| compound | space group | case | theory | remark | result | lab value |
|---|---|---|---|---|---|---|
| PtCoFe₂ | No. 119 | (100) surface, 5.4 Å slab | HISS | doubtful: the cells may be in different spin or electronic states, so their differences needn't come from the stated change | D(E) averaged from about 0.2 eV below to about 0.2 eV above EF 0.212 states/eV per atom; spin polarization around the Fermi energy -0.88 %; maximum spin magnetic moment on a single atom 3.476 μ_B | - |
| BiSr₄Cs₂SbO₁₀ | No. 12 | - | DFT (PBEsol) | - | VRH shear modulus G 48.02 GPa; E_VRH 122.3 GPa; frequency of the highest optical mode at Γ in the computed cell 675.7 1/cm; median photon energy of the optical transitions 7.940 eV; ΔE_mix vs. Immm CsSr₂BiO₅ and Immm CsSr₂SbO₅ 0.274 meV atom⁻¹; VRH Poisson's ratio 0.273 | - |
| AlMg₅Ca₆ | No. 12 | neutral Ca vacancy (next to 2 Al, 6 Ca and 6 Mg), 24-atom simulation cell, with respect to the elemental phases | r2SCAN meta-GGA | - | formation energy 1.2 eV | - |
| ordered K₀.₇₅Na₀.₂₅H | No. 221 | - | r²SCAN+D3(BJ) | - | VRH shear modulus G 13.25 GPa; E_VRH 31.64 GPa; VRH Poisson's ratio 0.194; longitudinal wave speed cL in a polycrystal 4.820 km s⁻¹; polycrystalline transverse sound velocity 2.970 km s⁻¹; θD^el 359.8 K | - |
| In6GaAlN8 | Pm | neutral N vacancy (site 8 of 8), 32-atom cell, from the pure elements | HSE06 hybrid DFT | doubtful: it includes the strain energy of another functional's geometry | formation energy 1.8 eV | - |
| Sn₂InPdBa | No. 107 | (100) surface, 7.3 Å slab | DFT-LDA | - | work function φ 3.5 eV | - |
| ordered Sc₂Hf₀.₅Ti₀.₅O₅ | No. 8 | Cd incorporated on the Sc sublattice (site 1 of 4), 1 in every 12 substituted | DFT (PBEsol) | - | substitutional energy 8.6 eV | - |
| PtLaGe₂ | No. 63 | (001) surface, 4.4 Å slab | HISS | - | work function φ 4.1 eV | - |
| silver tetrathioarsenate | No. 31 | Ge incorporated on the Ag sublattice (site 1 of 2), 1 in every 12 substituted | HSE06 hybrid DFT | - | computed widest band gap in the vicinity of the Fermi level 1.128 eV; computed ε(lowest unoccupied) − ε(highest occupied) 0.000 eV | - |
| Zr2AuGe2 | P4/mbm | - | DFT-LDA | - | D(E) averaged from about 0.2 eV below to about 0.2 eV above EF 0.372 states/eV per atom; VRH shear modulus G 69.54 GPa; E_VRH 180.9 GPa; elastic modulus C11 204.7 GPa; elastic modulus C12 130.1 GPa; elastic modulus C13 119.9 GPa | - |
| Mn2CoSi | I4/mmm | neutral Co vacancy, 32-atom cell, from the pure elements | PET-OMat-S (machine-learned potential) | - | formation energy 1.3 eV | - |
| copper aluminum selenide | No. 84 | - | r2SCAN meta-GGA | - | lattice constant a 5.857 Å; c 6.155 Å | - |
| BiNbZr₃ | No. 12 | (001) surface, 11.0 Å slab | HSE06 hybrid DFT | - | work function φ 4.1 eV | - |
| Fe₄YbGe₂ | No. 136 | - | DFT (PBEsol) | doubtful | D(E) averaged from about 0.4 eV below to about 0.4 eV above EF 2.093 states/eV per atom | - |
| WV₂HfN₂ | No. 99 | (110) surface, 4.3 Å slab | r2SCAN meta-GGA | - | work function φ 3.7 eV | - |
| SnAg₂BeTe₄ | No. 121 | (100) surface, 9.1 Å slab | SOGGA | doubtful: it includes the strain energy of another functional's geometry | surface energy γ 0.5 J m⁻² | - |
| Li2SiO3 | Cmc21 | (110) surface, 4.7 Å film | SevenNet-0 (machine-learned potential) | - | surface energy γ 0.9 J m⁻² | - |
| Fe₃Mo₄ | No. 65 | neutral Mo vacancy (14-fold site), supercell of 42 atoms | HISS | - | D(E) averaged from about 0.4 eV below to about 0.4 eV above EF 0.502 states/eV per atom; spin polarization around the Fermi energy -1.88 %; net spin magnetisation per cell 1.575 μ_B; maximum spin magnetic moment on a single atom 3.076 μ_B | - |
| Ge₆SSe₃Te₂ | No. 1 | Sb incorporated on the Te sublattice (site 2 of 2), 1 in every 8 substituted | DFT (PBEsol) | - | substitutional energy 0.7 eV | - |
| Sr3V2O8 | R-3m | Ga substituting for V, 1 in 4 | r2SCAN meta-GGA | - | net spin magnetisation per cell 2 μ_B; maximum spin magnetic moment on a single atom 0.498 μ_B | - |
| Mg3AuAg2 | P4/mmm | (101) surface, 9.3 Å film | r²SCAN+rVV10 | - | computed energy gap 0.0 eV | - |
| ordered CdS₀.₄Se₀.₆ | No. 5 | (100) surface, 9.5 Å slab | HSE06 hybrid DFT | - | surface energy γ 0.7 J m⁻² | - |
| Ru5Ni3 | P-6m2 | (11-20) surface, 5.3 Å film | DFT (PBEsol) | - | D(E) averaged from about 0.2 eV below to about 0.2 eV above EF 1.693 states/eV per atom | - |
| Pd₈Fe₂Sb | No. 12 | - | PET-OMat-S (machine-learned potential) | - | VRH shear modulus G 41.10 GPa; E_VRH 112.5 GPa; VRH Poisson's ratio 0.369; longitudinal wave speed cL in a polycrystal 4.307 km s⁻¹; polycrystalline transverse sound velocity 1.964 km s⁻¹; θD^el 265.1 K | - |
| 4Hb-tantalum disulphide | - | Sb incorporated on the Ta sublattice (site 1 of 2), 1 in every 12 substituted | DFT-LDA | doubtful: it includes the strain energy of another functional's geometry | substitutional energy 4.2 eV | - |
| Mn₂TiO₆ | No. 162 | - | PET-OMat-S (machine-learned potential) | not the ground state | VRH shear modulus G 121.4 GPa; E_VRH 304.5 GPa; elastic modulus C11 378.5 GPa; elastic modulus C12 131.5 GPa; elastic modulus C13 140.5 GPa; elastic modulus C33 289.2 GPa | - |
| In₂PdCa | No. 63 | (001) surface, 3.9 Å slab | HSE03 | - | D(E) averaged from about 0.2 eV below to about 0.2 eV above EF 0.914 states/eV per atom | - |
| tetragonal lanthanum orthovanadate | - | Li incorporated on the vanadium sublattice, 1 in every 6 substituted | r²SCAN0 | doubtful | computed widest band gap in the vicinity of the Fermi level 3.939 eV; computed ε(lowest unoccupied) − ε(highest occupied) 3.939 eV | undoped LaVO4 (monoclinic monazite, P21/c): band gap 3.5 eV (powder) |
| Pb₂BiLa₃Sn₂O₁₂ | No. 146 | - | r2SCAN meta-GGA | - | harmonic average of the effective mass of holes over crystal directions 1.787 m_0 | - |
| In₆PAs₄Sb | No. 156 | neutral In vacancy (site 5 of 6), supercell of 36 atoms | HSE06 hybrid DFT | doubtful | net spin magnetisation per cell 0.000 μ_B; maximum spin magnetic moment on a single atom 0.001 μ_B | - |
| monoclinic lanthanum orthoniobate | - | Ru incorporated on the Nb sublattice, 1 in every 4 substituted | r2SCAN meta-GGA | - | lattice constant a 7.278 Å; b-axis lattice constant 11.53 Å; c 5.160 Å; average distance from the dopant site to its 4 nearest neighbors 1.856 Å; volume change per atom -1.205 % | - |
| Ag7Al | Fm-3m | Ge substituting for Al, 1 in 4 | BEEF-vdW | doubtful: it includes the strain energy of another functional's geometry | substitutional energy 0.6 eV | - |